Simulation summary

According to PBEsol, the (001) surface of GeSnO4 in P21/c (10.3 Å film) (remark: doubtful: it includes the strain energy of another functional's geometry) has a γ_surf of 1.55 J m⁻². According to PBE, Na_Ti⁰ in O3-TiNaO2 (28 atoms per supercell) has an average displacement of first-nearest-neighbor atoms away from the defect site of 0.165 angstrom and a largest displacement of a host atom of 0.189 angstrom. According to revPBE+D3(BJ), a sheet of Ga2TeSe in R3m, #160 (2-layer) has a calculated minimum vertical band gap of 1.094 eV. In the lab, GaTe0.5Se0.5 (alloy, monoclinic, C2/m) shows a band gap of 1.8 eV (nanostructure, photoluminescence). At the PBE level, Va_Zn⁰ in ZnSiH6 in Imma, #74 (32 atoms per supercell) shows an average displacement of first-nearest-neighbor atoms away from the defect site of 0.143 angstrom and a largest displacement of a host atom of 0.357 angstrom. At the vdW-DF-C09 level, a (0001)-oriented surface of lonsdaleite-type elemental tin (H-terminated 11.3 Å slab) shows a calculated electronic band gap of 0.00 eV. In the lab, bulk Sn (α) shows a band gap of 0.0 eV (0 K, direct). At the HSE06@PBE level, a (100)-oriented surface of cesium strontium bromide in Pnma, #62 (8.4 Å thin film) shows a calculated electronic band gap of 5.35 eV. At the PBE level, orthorhombic MnP in Pnma shows an atomic volume of 12.0 Å^3/atom. As measured, it has a volume of 12.34 Å³/atom (diffraction). According to PBE, the (001) surface of TiGeSi in C2/c (10.9 Å film) has a γ_surf of 1.65 J m⁻². At the PBEsol level, W substituting for Mo in KMo3Te3 in P63/m (16.7% W) shows a lattice parameter a of 9.579 angstrom, a c-axis length of 4.564 angstrom, a mean dopant-site bond length (CN = 10) of 2.757 angstrom and a per-atom volume change ΔV/V_0 of 0.204 %. At the r2SCAN+rVV10 level, a (010)-oriented surface of RuAs4 in P21/c, #14 (10.2 Å thin film) (remark: doubtful: it includes the strain energy of another functional's geometry) shows a γ_surf of 1.51 J m⁻². According to r²SCAN, a neutral Cu vacancy in NaCuAs in P63/mmc (24-atom cell) has an average displacement of first-nearest-neighbor atoms away from the defect site of 0.188 angstrom and a largest displacement of a host atom of 0.188 angstrom. According to LDA, a neutral Al vacancy (next to 8 Al, 3 Nb and 1 Ta) in TaNbAl6 in C2/m (24-atom cell) has a near-Fermi-level density of states (DOS, window half-width ≈ 0.4 eV) of 0.389 states/eV per atom.